MACE-MPA-0 (machine-learned potential) predicts that TiTa2NbO8 in Immm has a volume per atom of 11.8 Å3/atom.
rSCAN predicts that NbOCl3 (niobium(V) oxychloride) in P42/mnm (at 3 GPa) has a conduction-band effective mass of 1.00 m0.
rSCAN predicts that ordered ZnS0.6Se0.2Te0.2 in Imm2 has a calculated electronic band gap of 1.60 eV.
MACE-MPA-0 (machine-learned potential) predicts that La2TiFeO6 in Amm2 has a lowest zone-center optical phonon frequency (negative if imaginary) of 31.11 cm⁻¹.
PET-OMAD-S (machine-learned potential) predicts that ScPb2NbO6 in Amm2 ((001) in-plane biaxial strain of -1.5%) has a volume per atom of 13.5 Å3/atom.
r2SCAN+D3(BJ) predicts that Se3Cl2 in P21/c (+2.4% axial strain along [100] at fixed cross-section) has an elastic strain energy of 0.786 meV/atom and a uniaxial tensile stress (negative in compression) of 0.539 GPa.
AM05 predicts that Ta3VO10 in Pm (+1.5% biaxial strain in the (100) plane) has a calculated direct band gap of 1.547 eV.
PBE gives GaVCGe in P3m1 (at 1.5 GPa) a N(E) within ~0.2 eV of EF of 0.609 states/eV per atom, an electron spin polarization in an energy window around EF of -21.94 % and a maximum spin magnetic moment on a single atom of 1.425 μB.
r2SCAN gives ordered Ge0.25Sn0.75 in C2/m (at 2 GPa) a calculated electronic band gap of 0.00 eV.
PBE gives Au2ZnSnS4 in I-42m a volume per atom of 23.8 Å3/atom.
PET-OMat-S (machine-learned potential) gives Li2MgPb in P63/mmc a volume per atom of 22.7 Å3/atom. When Li2MgPb (Fm-3m) is measured, the volume is 19.49 Å³/atom (diffraction).
vdW-DF predicts that Sr2LaRuO6 in R-3 has a magnetization M of 0.30 μB per atom.